PET-OMat-S (machine-learned potential) gives Ge2ScGaTe5 (space group No. 156) (remark: doubtful: it includes the strain energy of another functional's geometry) a formation energy of -0.42 eV per atom.
PW91 gives an ultrathin sheet of MoTiS4 a density of states within about 0.2 eV of the Fermi level of 0.541 states/eV per atom.
PBEsol predicts that Co2PtNi5 (space group No. 123) has a net magnetic moment of 0.92 μB per atom.
Experimentally, WS2 (R3m) has a volume of 17.74 Å³/atom (diffraction). PBEsol gives WS2 (space group No. 14) a volume of 16.7 Å³ per atom.
PBEsol predicts that B2 RuAl (space group Pm-3m) (-2% biaxial strain in the (001) plane) has a lowest optical phonon at the zone centre (negative if imaginary) of 331.1 cm⁻¹.
rev-vdW-DF2 gives B11 ZrAg (remark: doubtful: it includes the strain energy of another functional's geometry) a formation energy of -0.15 eV per atom.
PBE gives CaTaO3 (space group No. 221) a lowest optical phonon at the zone centre (negative if imaginary) of -83.13 cm⁻¹.
vdW-DF-cx predicts that ScZrRu3Ni3 (space group P-4m2) has a calculated band gap of 0.00 eV.
PET-OMat-S (machine-learned potential) predicts that Sc5NiN6 (space group No. 164) has a volume of 10.9 Å³ per atom.
PBE+D3(BJ) gives ordered Sn0.5Ge0.5O2 (space group No. 65) (+1.5% shear strain between [010] and [001]) a calculated band gap of 0.58 eV.
PBE+U gives Sr2FeSbO6 (space group No. 12) a formation energy of -2.53 eV per atom.
RPBE predicts that RuCo3 (space group No. 65) has a density of states within about 0.2 eV of the Fermi level of 1.409 states/eV per atom, a mean Fermi velocity of 2.617 10⁵ m/s, a spin polarisation near the Fermi level of -41.48 % and a largest spin moment on one atom of 1.858 μB.